First-principles data

GeF2 (P212121, no. 19) was studied in rev-vdW-DF2, where its lattice constant a equals 4.569 Å, its lattice constant b equals 5.193 Å, its lattice constant c equals 7.958 Å, its density equals 3.892 g/cm³, its mean distance to the nearest neighbour equals 1.908 Å and its shortest distance from F to its first shell of neighbours equals 1.901 Å. In the lab, it shows a = 4.682, b = 5.158, c = 8.312 Å (diffraction, on the paper's own axes) and a density of 3.64 g/cm³ (orthorhombic, 298 K).
BaSiO3 (Amm2, no. 38) ((001) plane strained biaxially by -2%) was studied in MACE-MPA-0 (machine-learned potential), where its volume equals 13.6 Å³/atom.
Within GGA-PBE, a nanosheet of PbCl2 (under an in-plane biaxial strain of +1.5%) is found to have a computed band gap of 2.99 eV.
YSc3AlInAs6 (Pmm2) was studied in GGA-PBE, where its density of states within about 0.4 eV of the Fermi level equals 0.219 states/eV per atom.
Within r²SCAN, a sheet of ZrSnSe4 (+0.75% biaxial strain in its plane) is found to have an ionization energy of 6.25 eV.
Within r²SCAN, LiNa2CuSe2 (P-6m2, no. 187) (biaxially strained by +1% in the (0001) plane, cell otherwise fixed) is found to have an energy relative to the unstrained cell of 1.682 meV/atom and a mean in-plane stress, positive in tension of 1.320 GPa.
SrMnO3 (Pm-3m) was studied in AM05 (remark: not the ground state), where its net moment equals 0.60 μB/atom.
SnSiO4 (Pmn21) (-0.5% biaxial strain in the (001) plane) was studied in PBE+D3, where its computed band gap equals 1.78 eV.
Within GGA-PBE, MnFe4SiP2 (I4/mcm) is found to have a volume of 11.3 Å³/atom.
Within GGA-PBE, SrPbTi2O6 (Pmm2) (-1.5% biaxial strain in the (010) plane) (remark: doubtful) is found to have a mean electron mass of 0.64 m_e.
Within DFT-LDA, Mo2Al (Fm-3m) (remark: doubtful: it includes the strain energy of another functional's geometry) is found to have an energy of formation of 0.96 eV/atom.
GeSe2 (Fdd2) was studied in GGA-PBE, where its volume equals 33.8 Å³/atom.
In2O3 (P3121) was studied in HSE06@PBE, where its computed smallest direct gap equals 1.586 eV. Experiment gives In2O3 (bixbyite, Ia-3) a band gap of 2.9 eV.
Within r²SCAN, a nanosheet of CdBr2 (under an in-plane biaxial strain of -0.75%) is found to have an energy relative to the unstrained cell of 0.688 meV/atom and a mean in-plane stress, positive in tension of -0.316 N/m.
Within WC, Mn2IrCo (C2/m, no. 12) (7.5 GPa) (remark: not the ground state) is found to have a net moment of 0.00 μB/atom.
Within r2SCAN+D3(BJ), GeSiP2Cl2 (Pmm2, no. 25) is found to have a density of states within about 0.2 eV of the Fermi level of 0.309 states/eV per atom.
Within PBE+D3(BJ), BiPO5 (Cc, no. 9) is found to have a computed band gap of 2.17 eV.
A sheet of BiInBr6 was studied in GGA-PBEsol, where its electron affinity equals 4.17 eV.
wurtzite InP (P63mc) (+1.5% uniaxial strain along [0001]) was studied in Vashishta (force field), where its energy relative to the unstrained cell equals 1.939 meV/atom and its uniaxial stress, positive in tension equals 1.618 GPa.
AlB5P6 (Amm2) (at 4 GPa) was studied in PBE+D3(BJ), where its lattice constant a equals 6.268 Å, its lattice constant b equals 3.247 Å, its lattice constant c equals 17.41 Å, its density equals 2.502 g/cm³, its mean distance to the nearest neighbour equals 1.868 Å and its shortest distance from B to its first shell of neighbours equals 1.772 Å.
W4Ti (I4/m, no. 87) was studied in GGA-PBE, where its density of states within about 0.2 eV of the Fermi level equals 0.575 states/eV per atom, its Drude plasma energy (mean over directions) equals 5.838 eV, its Drude plasma energy (in the basal plane) equals 5.632 eV, its Drude plasma energy (along c) equals 6.229 eV, its resistivity times mean free path, ρλ (mean over directions) equals 9.281 10⁻¹⁶ Ω m² and its resistivity times mean free path, ρλ (in the basal plane) equals 10.26 10⁻¹⁶ Ω m².
Cd2SSe (C2/m, no. 12) ((100) plane strained biaxially by +0.75%) was studied in PET-OMat-S (machine-learned potential), where its energy relative to the unstrained cell equals 0.691 meV/atom and its mean in-plane stress, positive in tension equals 0.662 GPa.
Within mBJ, Mg4CdCuO6 (P2/m, no. 10) is found to have a net moment of 0.08 μB/atom.
CaCu5-type LaNi5 (P6/mmm) (-1% biaxial strain in the (0001) plane) was studied in r²SCAN, where its density of states within about 0.2 eV of the Fermi level equals 0.676 states/eV per atom, its spin polarisation near the Fermi level equals -55.86 % and its largest spin moment on one atom equals 0.420 μB.